[hybrid DFT (HSE06)] tetragonal BaS3 (space group P-42_1m, tetragonal), biaxially strained by +0.5% in the (001) plane: calculated E_g = 2.52 eV; vs measured: BaS3 (P-421m): band gap = 2.51 eV (nanostructure, diffuse reflectance)